First-principles data

[HSE06@PBE] antimony selenoiodide (SbSeI) in Pnma, biaxially strained by +2.4% in the (100) plane: calculated smallest direct gap = 1.964 eV
[LAK] VWN2 in Pmm2, -2.4% uniaxial strain along [001]: calculated band gap = 0.00 eV
[DFT (PBE)] Ge3Sn in P-4m2: bulk modulus = 51 GPa
[MS2] hafnium orthosilicate (HfSiO4) in P2: calculated smallest direct gap = 4.980 eV
[HSEsol] ScInSb2Te6, sheet (remark: doubtful): electron affinity = 4.66 eV
[DFT (PBE)] HZO (HfZrO4) in I4_1/a, +1% [001] uniaxial strain: mean electron mass = 0.89 m_e
[MACE-MPA-0 (machine-learned potential)] La2GaAlO6 in R-3 (remark: without LO-TO splitting): top optical phonon = 688 cm-1
[DFT (PBEsol)] MoTiN2 in P6_3/mmc, pressurized to 16 GPa (remark: without LO-TO splitting): top optical phonon = 673 cm-1
[revPBE] Ti3NbO8 in C2/m, +2.4% [100] uniaxial strain (remark: doubtful): density of states within about 0.4 eV of the Fermi level = 0.361 states/eV per atom
[DFT (PBE)] AuKS5 in Ibam: lattice constant a = 8.979 Å, lattice constant b = 11.03 Å, lattice constant c = 15.72 Å, density = 3.382 g/cm³, mean distance to the nearest neighbour = 2.304 Å, shortest distance from Au to its first shell of neighbours = 2.320 Å; vs observed: a = 8.293, b = 10.746, c = 15.449 Å (diffraction, on the paper's own axes)
[revTPSS] BaWSb2 in I4/mmm (remark: doubtful: it includes the strain energy of another functional's geometry): energy of formation = -0.25 eV/atom
[GW (G₀W₀@PBE)] hafnium diselenide (HfSe2) in P4_2/nmc: calculated smallest direct gap = 0.613 eV; vs observed: HfSe2 (1T, P-3m1): smallest direct gap 2.02 eV (reflectivity)
[LAK] MoHfO4 in Cmmm: density of states within about 0.2 eV of the Fermi level = 0.211 states/eV per atom, spin polarisation near the Fermi level = 100 %, largest spin moment on one atom = 1.808 μB
[PET-OMat-S (machine-learned potential)] MgPbSSe in P4/mmm: volume = 24.6 Å³/atom
[DFT (PBEsol)] C15 Cu2Mg, pressurized to 15 GPa: density of states within about 0.2 eV of the Fermi level = 0.406 states/eV per atom, melting point = 1469 K; vs observed: Cu2Mg (Fd-3m) at ambient pressure: melting point 800 °C (cooling curves)
[DFT (PBEsol)] NiMnBa2O6 in P4/mmm, +1% axial strain along [110] at fixed cross-section: density of states within about 0.2 eV of the Fermi level = 1.003 states/eV per atom, spin polarisation near the Fermi level = 3.42 %, largest spin moment on one atom = 2.352 μB
[DFT (PBE)] GaAlCdS4 in P2, +1% [100] uniaxial strain: longest distance from Cd to its first shell of neighbours = 2.573 Å, mean transverse strain = -0.311 %
[DFT (PBE)] NbNi3Li2O8 in P6_3mc, biaxially strained by -4.5% in the (0001) plane (remark: doubtful: the average over energy may be far from the value at the Fermi level itself, and can even change the other way): density of states within about 0.4 eV of the Fermi level = 0.357 states/eV per atom, spin polarisation near the Fermi level = 81.85 %
[DFT (PBEsol)] BiHF2 in P4/mmm: volume = 21.9 Å³/atom
[rev-vdW-DF2] MnGe3SSe3 in Pm: density = 5.251 g/cm³, mean distance to the nearest neighbour = 2.617 Å, lattice constant a = 3.969 Å, lattice constant b = 3.894 Å, lattice constant c = 11.09 Å, β of the conventional cell = 91.16 °
[rev-vdW-DF2] GeReS2Se2 in P3m1: density = 6.561 g/cm³, mean distance to the nearest neighbour = 2.464 Å, lattice constant a = 3.476 Å, lattice constant c = 11.63 Å, mean distance from the Ge site to its 6 nearest neighbours = 2.489 Å
[MACE-MPA-0 (machine-learned potential)] Ni5PdFeMn in P4/mmm: lowest optical phonon at the zone centre (negative if imaginary) = 129.8 cm⁻¹
[DFT-LDA] GeSiO4 in I-4, +0.75% biaxial strain in the (001) plane: calculated smallest direct gap = 4.782 eV
[MACE-MPA-0 (machine-learned potential)] CuSn3O4 in Pmm2 (remark: doubtful: it includes the strain energy of another functional's geometry): energy of formation = -1.18 eV/atom